First-principles data

crystal & space group & system & theory & remark & computed band-gap energy [eV] & measured \\
\hline
tetragonal CaNi2In2 & I4/mmm & - & vdW-DF & - & 0.00 & - \\
hcp Au & - & (11-20) surface plane, thickness t = 5.7 Å & r2SCAN & - & 0.00 & bulk Au (Fm-3m): band gap 0 eV (a metal, no gap) \\
rhombohedral CdInAsS & R3m & (11-20) surface plane, thickness t = 10.6 Å & r2SCAN & - & 1.42 & - \\
monoclinic TiSnS4 & C2/m & - & r²SCAN+D3(BJ) & doubtful: the gap is so narrow that the bands may be crossed or inverted & 0.02 & - \\